Benchmark for Na2Mn3Cl8 (R-3m)

Volume: calculated: GGA-PBE 24.7 Å³/atom; r2SCAN+U 24.23 Å³/atom; r2SCAN+rVV10 23.4 Å³/atom; HSE 24.54 Å³/atom; r2SCAN+U+rVV10 23.63 Å³/atom; r²SCAN 23.98 Å³/atom | expt.: 24.19 Å³/atom (diffraction)
Lattice constant a: calculated: r²SCAN 7.416 Å; GGA-PBEsol 7.344 Å | expt.: 7.456 Å (powder, 300 K, X-ray and neutron diffraction)
Lattice constant c: calculated: r²SCAN 19.55 Å; GGA-PBEsol 19.49 Å | expt.: 19.591 Å (powder, 300 K, X-ray and neutron diffraction)
Curie-Weiss temperature: calculated: r2SCAN+U 6.8 K | expt.: -4.6 K (from the magnetic susceptibility, on a powder)